First-principles data

zinc metasilicate (space group No. 155) by SevenNet-0 (machine-learned potential) -> formation enthalpy -2.05 eV atom⁻¹; vs lab value: ZnSiO3 (phase not stated): formation enthalpy -1262 kJ/mol
TaNbS5 (space group Pmn21) by SevenNet-l3i5 (machine-learned potential) (remark: doubtful: it relaxed to a cell whose proportions differ from the given one's by over 8%; without LO-TO splitting) -> ω_max(Γ) 559 cm⁻¹
Cs2GeSe3 (space group No. 12) by r2SCAN meta-GGA -> harmonic average of the effective mass of holes over crystal directions 1.683 mₑ
Li4AgCuSb2 (space group No. 160) by HSE06 hybrid DFT -> computed E_g 0.88 eV
copper indium selenide (space group No. 160), -2.25% isotropic strain within the (10-10) plane by GGA-PBE -> density of states N(E) averaged over approximately E_F ± 0.2 eV 0.130 states/eV per atom, E(ε) − E(0) 6.667 meV per atom, average of the two in-plane principal stresses (tension taken as positive) -1.877 GPa
BaCd2S3 (space group No. 65), under an applied pressure of 1 GPa by DFT-LDA -> computed E_g 0.00 eV
Ag2BaSnS4 (space group No. 12) by GGA-PBEsol -> volume 22.1 Å3/atom; vs lab value: Ag2BaSnS4 (I222): volume 24.78 Å³/atom (diffraction)
ordered Ge0.25Si0.75O2 (space group No. 71), -1.5% isotropic strain within the (010) plane by r2SCAN meta-GGA -> volume 8.0 Å3/atom
Pd2Ni3 (space group R-3m) by EAM (force field) -> K_0 147 GPa
ZrSi3O8 (space group C2/m) by GLLB-SC -> average electron effective mass 1.22 mₑ
LiCdAuSn (space group No. 216) by PET-OMat-S (machine-learned potential) -> formation enthalpy -0.26 eV atom⁻¹
RuCoAl2 (space group No. 123), using the RuRhAl2 cell parameters by r2SCAN+rVV10 -> net magnetic moment μ 0.09 Bohr magnetons per atom
KTe2Se6 (space group No. 166) by r2SCAN meta-GGA -> density of states N(E) averaged over approximately E_F ± 0.4 eV 0.486 states/eV per atom
Rb2SnF6 (space group P-3), +5.4% shear strain between [0001] and [1-100] by PET-OMat-S (machine-learned potential) -> E(ε) − E(0) 1.316 meV per atom, shear stress 0.419 GPa
Ba3Cd2As4 (space group C2/m), -3.6% uniaxial strain along [010] by GGA-PBE -> lattice parameter a 17.40 angstrom, b-axis lattice constant 4.487 angstrom, length of lattice vector c 7.527 angstrom, D_calc 5.711 g cm⁻³, mean distance to the closest neighbouring atom 2.907 angstrom, shortest Cd–X distance (X in the first shell) 2.739 angstrom; vs lab value: Ba3Cd2As4 (C2/m): a = 17.089, b = 4.608, c = 7.304 Å (single crystal, 296 K, single-crystal X-ray diffraction, on the paper's own axes)
Ni3Te2 (space group P21/m), +1% biaxial strain in the (001) plane by WC -> density of states N(E) averaged over approximately E_F ± 0.2 eV 0.817 states/eV per atom
α-quartz silicon dioxide by BKS (force field) -> energy per atom referenced to the C2/c structure -47.29 meV per atom
ordered Sn0.5Ge0.5Se (space group No. 166) by r2SCAN meta-GGA -> volume 24.6 Å3/atom
dinickel germanide (space group No. 194), +2% isotropic strain within the (0001) plane by PET-MAD-S 1.6 (machine-learned potential) -> volume 11.8 Å3/atom
IrWO5 (space group Amm2), -1% uniaxial strain along [010] by r2SCAN meta-GGA -> lattice parameter a 3.761 angstrom, b-axis lattice constant 3.881 angstrom, length of lattice vector c 12.38 angstrom, D_calc 8.380 g cm⁻³, mean distance to the closest neighbouring atom 1.881 angstrom, shortest O–X distance (X in the first shell) 1.780 angstrom
YSc2GaN4 (space group I4/mmm) by GGA-PBE -> average electron effective mass 0.29 mₑ
Al3P2As (space group No. 156) by GGA-PBE -> lowest q = 0 optical phonon frequency ν_opt (minus sign if imaginary) 80.31 cm⁻¹
Zr2PtNiSn2 (space group No. 160), uniaxial [1-100] strain of -1.5% by r2SCAN meta-GGA (remark: doubtful) -> average electron effective mass 0.92 mₑ
calcium subnitride (space group No. 166) by GGA-PBEsol -> computed E_g 0.00 eV
Pd6Ge2Si (space group No. 189), +3.6% isotropic strain within the (0001) plane by DFT-LDA -> density of states N(E) averaged over approximately E_F ± 0.2 eV 0.268 states/eV per atom
CaCu5-type LaCo5, -0.75% isotropic strain within the (0001) plane by MACE-MPA-0 (machine-learned potential) -> volume 14.5 Å3/atom; vs lab value: unstrained LaCo5 (P6/mmm): volume 14.96 Å³/atom (diffraction)
nickel monoaluminide (space group No. 129) by GGA-PBEsol -> volume 12.3 Å3/atom; vs lab value: NiAl (Pm-3m): volume 11.96 Å³/atom (diffraction)
LiMo3O4 (space group No. 65), under an applied pressure of 20 GPa by r2SCAN meta-GGA -> density of states N(E) averaged over approximately E_F ± 0.2 eV 0.420 states/eV per atom
Ga8P5As3 (space group Pm) by DFT-LDA -> volume 20.6 Å3/atom
wurtzite gallium(III) nitride by revTPSS -> volume 11.5 Å3/atom; vs lab value: volume 11.52 Å³/atom (diffraction)
ordered Ge0.375Si0.625 (space group No. 25), +3% isotropic strain within the (001) plane by SevenNet-0 (machine-learned potential) (remark: without LO-TO splitting) -> ω_max(Γ) 372 cm⁻¹
WMoS2Se2 (space group No. 187), +1.2% isotropic strain within the (0001) plane by GFN1-xTB (tight binding) (remark: doubtful: it relaxed to a cell whose proportions differ from the given one's by over 8%; without LO-TO splitting) -> ω_max(Γ) 391 cm⁻¹